First-principles data

Compound & Space group & Case & Method & Remark & Result & measured \\
\hline
Cu & Im-3m & - & vdW-DF-cx & doubtful & energy relative to the fcc structure 30.60 meV/atom & - \\
Mo5Nb & Cmmm & - & OFR2 & - & calculated band gap 0.00 eV & - \\
Al2GaInP4 & P-4m2 & - & PBEsol+D3 & - & volume 21.3 Å³/atom & - \\
fergusonite NbLaO4 & C2/c & uniaxially strained by +0.8% along [001] & HSE & - & calculated smallest direct gap 5.475 eV & unstrained NbLaO4 (monoclinic fergusonite, C2/c): band gap = 4.35 eV (powder, UV-vis diffuse reflectance) \\
vacancy-ordered double perovskite SnRb2Br6 & Fm-3m & - & PET-OMat-S (machine-learned potential) & - & formation energy -1.36 eV/atom & - \\
EuTi2Ir2 & I4/mmm & - & GGA-PBEsol & - & volume 19.2 Å³/atom & - \\
TiMoCN & R-3m & on the lattice of TiNbCN & HISS+SOC & - & density of states within about 0.2 eV of the Fermi level 0.422 states/eV per atom & - \\
Tl2SBr2Cl4 & I4/mmm & - & r²SCAN & - & mean electron effective mass 0.49 m_e & - \\
AgNCO & Cmcm & - & optB88-vdW & - & calculated band gap 1.99 eV & optical gap = 4.0 eV (optical) \\
Pb2Ba2SbSe2Br & I4/mmm & - & r²SCAN & - & hole mass (harmonic mean over directions) 0.398 m_e; highest zone-centre vibration of the computed cell 149.1 cm⁻¹ & - \\
InCu2Sb2 & P-3m1 & - & PET-OMat-S (machine-learned potential) & doubtful: it relaxed to a cell whose proportions differ from the given one's by over 8% & shear modulus (Hill average) 13.23 GPa; Young's modulus (Hill average) 36.29 GPa; elastic constant C11 65.86 GPa; elastic constant C12 50.88 GPa; elastic constant C13 27.89 GPa; elastic constant C33 80.52 GPa & - \\
PdMoHf4 & P4/mmm & at the lattice parameters of Ti4MoPd & r2SCAN+SOC & - & calculated band gap 0.00 eV & - \\
HfTiNbAu & P4mm & - & PET-OMat-S (machine-learned potential) & - & volume 18.5 Å³/atom & - \\
Mg2CdO3 & I4/mmm & - & PBEsol0 & - & calculated smallest direct gap 4.947 eV & - \\
YCuSnSe2S & Cc & +2.4% biaxial strain in the (100) plane & optB86b-vdW & - & calculated band gap 1.19 eV & - \\
SnAuSb & P3m1 & - & GGA-PBEsol & without LO-TO splitting & highest zone-center phonon frequency 132 cm-1 & - \\
hcp Rh & P63/mmc & at 4 GPa & GGA-PBEsol & - & resistivity from phonons at 300 K (in the basal plane) 8.743 μΩ cm; resistivity from phonons at 300 K (along c) 5.712 μΩ cm; electron-phonon coupling constant λ 0.454; electrons' mean free path at 300 K 5.723 nm & Rh (Fm-3m) at ambient pressure: resistivity = 4.35 μΩ cm (conductivity, rounded to integer), electron–phonon coupling constant = 0.27 (empirical, from tunnelling, Tc and specific heat); Rh (fcc, Fm-3m) at ambient pressure: resistivity = 4.51 μΩ cm (293 K) \\
Na2LaBiTeS3 & Pm & +1% uniaxial strain along [001] & GGA-PBEsol & - & energy relative to the unstrained cell 0.437 meV/atom; uniaxial stress, positive in tension 0.537 GPa & - \\
Ta4W4TiRu & P-1 & - & GGA-PBEsol & - & bulk modulus 252 GPa & - \\
CdTaN2 & I41/amd & - & TM & - & density of states within about 0.2 eV of the Fermi level 0.469 states/eV per atom & - \\
Ca3MgO & Pm-3m & - & r²SCAN & - & bulk modulus 44 GPa & - \\
NiZn & R-3m & - & vdW-DF-C09 & - & volume 12.2 Å³/atom & NiZn (Pm-3m): volume = 12.30 Å³/atom (diffraction) \\
PtTa3 & Pm-3n & - & r2SCAN+rVV10 & - & volume 17.1 Å³/atom & - \\
Ta4Rh3 & P6/mmm & - & MS-PBEl & - & volume 16.0 Å³/atom & - \\